Simulation summary

1. HfFeSe (F-43m), -1.2% uniaxial strain along [111]: PBEsol mean atomic volume 15.7 Å3/atom
2. rock-salt SnSb (Fm-3m): SevenNet-l3i5 (machine-learned potential) mean atomic volume 29.7 Å3/atom; vs experiment: volume 28.79 Å³/atom (diffraction)
3. NbC (F-43m): PBEsol mean atomic volume 13.8 Å3/atom; vs experiment: NbC (Fm-3m): volume 11.16 Å³/atom (diffraction)
4. trigonal NbMoS3Se (P3m1), at p = 1.5 GPa: GFN1-xTB (tight binding) mean atomic volume 16.8 Å3/atom
5. orthorhombic HgSiN2 (Pna2_1), at p = 2.5 GPa: PBE mean atomic volume 12.4 Å3/atom
6. tetragonal NaLaZr2O6 (P4/mmm), at p = 9 GPa: PBE (remark: doubtful) mean atomic volume 13.4 Å3/atom
7. antifluorite Mg2Pb: EAM (force field) mean atomic volume 30.6 Å3/atom; vs experiment: volume 26.62 Å³/atom (diffraction)
8. hexagonal AlBNP (P-6m2), at p = 1 GPa: PBEsol+D3(BJ) mean atomic volume 13.9 Å3/atom